At the DFT (PBEsol) level, K₄H₂ClBr (P2/m) (-1.5% biaxial strain in the (001) plane) (remark: without LO-TO splitting) shows a highest optical phonon frequency at Γ of 620 cm⁻¹.
In experiments on unstrained GaTe (monoclinic, C2/m), the highest zone-centre phonon is 283.8 cm⁻¹ (angle-resolved polarized Raman). At the r2SCAN meta-GGA level, rocksalt GaTe (+2.25% biaxial strain in the (001) plane) (remark: without LO-TO splitting) shows a highest optical phonon frequency at Γ of 104 cm⁻¹.
At the DFT (PBEsol) level, LuMgNO (P4/mmm) (on the lattice of LuFeNO) (remark: without LO-TO splitting) shows a highest optical phonon frequency at Γ of 599 cm⁻¹.
At the r2SCAN meta-GGA level, CsNaCrCl₆ (P312) (on the lattice of CsNaMoCl6) (remark: without LO-TO splitting) shows a highest optical phonon frequency at Γ of 328 cm⁻¹.
According to r2SCAN+D3(BJ), BaSr₄N₂Se₂ (C2/m) (remark: without LO-TO splitting) has a highest optical phonon frequency at Γ of 390 cm⁻¹.
At the r2SCAN meta-GGA level, Hg2Zn4TeSSe4 (C2) (+2.4% shear strain between [100] and [010]) (remark: without LO-TO splitting) shows a highest optical phonon frequency at Γ of 289 cm⁻¹.
According to r2SCAN meta-GGA, Tl2SnTe (I-42d) (on the lattice of In2SnTe) (remark: without LO-TO splitting) has a highest optical phonon frequency at Γ of 176 cm⁻¹.
At the DFT (PBEsol) level, SrPtH₂ (R-3m) (remark: without LO-TO splitting) shows a highest optical phonon frequency at Γ of 2058 cm⁻¹.
According to r2SCAN meta-GGA, GaInAsBi (P3m1) (remark: without LO-TO splitting) has a highest optical phonon frequency at Γ of 244 cm⁻¹.
When CaF2 (Fm-3m) is measured, the highest zone-centre phonon is 320 cm⁻¹ (fluorite, Raman spectroscopy). According to r2SCAN meta-GGA, CaF₂ (Fm-3m) (remark: without LO-TO splitting) has a highest optical phonon frequency at Γ of 328 cm⁻¹.
At the PET-OMat-S (machine-learned potential) level, ordered GaP₀.₆Sb₀.₄ (I-4m2) (remark: without LO-TO splitting) shows a highest optical phonon frequency at Γ of 333 cm⁻¹.
According to DFT (PBEsol), BAl₄As₄Sb (I-4m2) (+4.5% shear strain between [100] and [001]) (remark: without LO-TO splitting) has a highest optical phonon frequency at Γ of 554 cm⁻¹.
According to r2SCAN meta-GGA, BaMoAsO₆ (P312) (remark: without LO-TO splitting) has a highest optical phonon frequency at Γ of 737 cm⁻¹.
According to PET-OMAD-S (machine-learned potential), WTaPd₄ (P4/mmm) (remark: without LO-TO splitting) has a highest optical phonon frequency at Γ of 209 cm⁻¹.
According to GFN1-xTB (tight binding), tetragonal Cu₂HgI₄ (remark: without LO-TO splitting) has a highest optical phonon frequency at Γ of 181 cm⁻¹.
According to PET-OMat-S (machine-learned potential), LiAgIn2S4 (I-4) (remark: without LO-TO splitting) has a highest optical phonon frequency at Γ of 336 cm⁻¹.
Measurements on YTaO4 (C2/c) find a highest zone-centre phonon of 825 cm⁻¹ (powder, Raman at room temperature). According to PBE0, fergusonite YTaO₄ (C2/c) (remark: without LO-TO splitting) has a highest optical phonon frequency at Γ of 832 cm⁻¹.
According to r2SCAN meta-GGA, ReTiB₂ (Amm2) (remark: without LO-TO splitting) has a highest optical phonon frequency at Γ of 690 cm⁻¹.
At the DFT (PBEsol) level, ordered HgSe₀.₇₅Te₀.₂₅ (P3m1) (remark: without LO-TO splitting) shows a highest optical phonon frequency at Γ of 172 cm⁻¹.
According to SevenNet-l3i5 (machine-learned potential), Ca₃W₂N₆ (I4/mmm) (remark: without LO-TO splitting) has a highest optical phonon frequency at Γ of 876 cm⁻¹.
According to DFT (PBEsol), ordered Mg₀.₅Cd₀.₂₅Zn₀.₂₅Se (P-4m2) (remark: without LO-TO splitting) has a highest optical phonon frequency at Γ of 327 cm⁻¹.
According to MACE-MPA-0 (machine-learned potential), CrRh (P4/mmm) (remark: without LO-TO splitting) has a highest optical phonon frequency at Γ of 185 cm⁻¹.
According to PET-OMAD-S (machine-learned potential), W2GeSi3 (P4/nmm) (remark: without LO-TO splitting) has a highest optical phonon frequency at Γ of 419 cm⁻¹.
According to DFT (PBEsol), BaSrCa₂Pt (P4/mmm) (remark: without LO-TO splitting) has a highest optical phonon frequency at Γ of 194 cm⁻¹.
At the DFT-LDA level, Cd4S2SeTe (I-42m) (remark: without LO-TO splitting) shows a highest optical phonon frequency at Γ of 275 cm⁻¹.
According to GFN1-xTB (tight binding), Zr₃SSe₅ (P3m1) (remark: doubtful: it relaxed to a cell whose proportions differ from the given one's by over 8%; without LO-TO splitting) has a highest optical phonon frequency at Γ of 254 cm⁻¹.
At the r2SCAN meta-GGA level, ordered In₀.₇₅Al₀.₂₅N (P-43m) (remark: without LO-TO splitting) shows a highest optical phonon frequency at Γ of 647 cm⁻¹.
Experimentally, LuAsO4 (I41/amd) has a highest zone-centre phonon of 905 cm⁻¹ (polarised Raman). According to DFT (PBEsol), LuAsO4 (P4/nbm) (remark: without LO-TO splitting) has a highest optical phonon frequency at Γ of 788 cm⁻¹.
At the r2SCAN meta-GGA level, AlBN₂ (Pmc2₁) (remark: without LO-TO splitting) shows a highest optical phonon frequency at Γ of 1014 cm⁻¹.
At the DFT (PBEsol) level, Sr₂ScO₃H (I4mm) (on the lattice of Sr2AlO3H) (remark: without LO-TO splitting) shows a highest optical phonon frequency at Γ of 1109 cm⁻¹.
At the SevenNet-0 (machine-learned potential) level, Ce2AuZnSi2 (P-6m2) (remark: without LO-TO splitting) shows a highest optical phonon frequency at Γ of 316 cm⁻¹.
At the PET-MAD-S 1.6 (machine-learned potential) level, ordered Mg₀.₄Zn₀.₆S₀.₈Se₀.₂ (Imm2) (remark: without LO-TO splitting) shows a highest optical phonon frequency at Γ of 408 cm⁻¹.